cadmoselite (CdSe), neutral selenium vacancy, 36-atom cell; HSE06 hybrid DFT; theoretical largest gap near EF: 2.416 eV; theoretical energy separation between the highest filled and lowest empty states: 2.416 eV; vs measured: undoped CdSe (hexagonal, P63mc): band gap = 1.74 eV
Y3InN4 [I4/mmm]; DFT (PBEsol); theoretical largest gap near EF: 0.807 eV; theoretical energy separation between the highest filled and lowest empty states: 0.807 eV
Zn2SeTe [P3m1], neutral selenium vacancy (site 1 of 3), 36-atom cell; HSE06@PBE; theoretical largest gap near EF: 1.616 eV; theoretical energy separation between the highest filled and lowest empty states: 1.616 eV; vs measured: undoped ZnSe0.5Te0.5 (alloy, F-43m): band gap = 2.12 eV
w-BN, nitrogen-site carbon, 1 in 18; PBEsol+D3(BJ); theoretical largest gap near EF: 4.498 eV; theoretical energy separation between the highest filled and lowest empty states: 0.000 eV; vs measured: undoped BN (phase not stated): band gap = 6.0 eV (indirect)
ZnCr2S4 [I4_1/amd]; HSE06 hybrid DFT; theoretical largest gap near EF: 1.697 eV; theoretical energy separation between the highest filled and lowest empty states: 1.697 eV; highest spin moment of any atom: 2.840 μ_B
GaAlAs2 [P3m1]; DFT (PBEsol); theoretical largest gap near EF: 0.823 eV; theoretical energy separation between the highest filled and lowest empty states: 0.823 eV
GaAlO3 [Cc]; HSE06@PBE; theoretical largest gap near EF: 5.183 eV; theoretical energy separation between the highest filled and lowest empty states: 5.183 eV; vs measured: GaAlO3 (alloy, R-3c): band gap = 6.45 eV (film, XPS energy-loss onset)
TiO2-II; r2SCAN meta-GGA; theoretical largest gap near EF: 3.046 eV; theoretical energy separation between the highest filled and lowest empty states: 3.046 eV; vs measured: TiO2 (Pbcn): band gap = 3.18 eV (powder, nanostructure, valence-loss EELS and UV-VIS diffuse reflectance)
zinc-blende GaAs [F-43m], neutral H interstitial, 32-atom cell; r²SCAN+D3(BJ); theoretical largest gap near EF: 0.688 eV; theoretical energy separation between the highest filled and lowest empty states: 0.000 eV; vs measured: undoped GaAs (F-43m): band gap = 1.42 eV (300 K, bulk)
CaCrO4 [I41/amd]; r²SCAN0; theoretical largest gap near EF: 4.596 eV; theoretical energy separation between the highest filled and lowest empty states: 4.596 eV
Ga4TeSe3 [P3m1]; PBEsol+D3(BJ); theoretical largest gap near EF: 0.473 eV; theoretical energy separation between the highest filled and lowest empty states: 0.473 eV
GaB5As6 [Cm]; DFT (PBE); theoretical largest gap near EF: 0.517 eV; theoretical energy separation between the highest filled and lowest empty states: 0.517 eV
CsBC7 [Amm2]; HSE06@PBE; theoretical largest gap near EF: 0.676 eV; theoretical energy separation between the highest filled and lowest empty states: 0.676 eV
SnSi5C6 [Cm], Ge substituting for Si (site 1 of 5), 1 in 10; GFN1-xTB (tight binding); theoretical largest gap near EF: 1.749 eV; theoretical energy separation between the highest filled and lowest empty states: 1.749 eV
GaAl2N3 [P3m1], gallium-site boron (site 2 of 2), 1 in 8; HSE06@PBE; theoretical largest gap near EF: 4.273 eV; theoretical energy separation between the highest filled and lowest empty states: 4.273 eV; vs measured: GaAl2N3 (alloy, P63mc): band gap = 4.87 eV (film, optical transmittance and reflectance)
Al3GaO6 [Cm], neutral O vacancy (site 2 of 6), 30-atom cell; DFT (PBEsol); theoretical largest gap near EF: 3.017 eV; theoretical energy separation between the highest filled and lowest empty states: 3.017 eV; vs measured: Al3GaO6 (alloy, R-3c): band gap = 7.88 eV (film, XPS energy-loss onset)